| Compound | Space group | System | Functional | Remark | Result | expt. |
|---|---|---|---|---|---|---|
| CNbTi | No. 129 | - | DFT (PBEsol) | without LO-TO splitting | top optical phonon 607 cm-1 | - |
| AgRhS4Sn | No. 74 | - | evGW0@r2SCAN | - | theoretical band gap 1.6 eV | - |
| InGa2AlP4 | P3m1 | - | GFN1-xTB (tight binding) | without LO-TO splitting | top optical phonon 388 cm-1 | - |
| CaInAlTe4 | P4/nbm | - | r2SCAN meta-GGA | without LO-TO splitting | top optical phonon 329 cm-1 | - |
| HfInZnZr | No. 139 | - | DFT (PBEsol) | without LO-TO splitting | top optical phonon 205 cm-1 | - |
| rock-salt TiN | Fm-3m | +1.2% shear strain between [001] and [110] | PET-OMAD-S (machine-learned potential) | - | energy relative to the unstrained cell 0.562 meV/atom; shear stress 1.599 GPa | - |
| Li3O4P | No. 121 | - | AM05 | - | theoretical smallest direct gap 6.492 eV | Li3O4P (Pnma): optical gap 8.37 eV (single crystal, 78 K, optical absorption edge at K = 100 cm-1) |
| Al2Cu2S3Se | No. 5 | +1% uniaxial strain along [010] | DFT (PBEsol) | - | lowest optical phonon at the zone centre (negative if imaginary) 72.94 cm⁻¹ | - |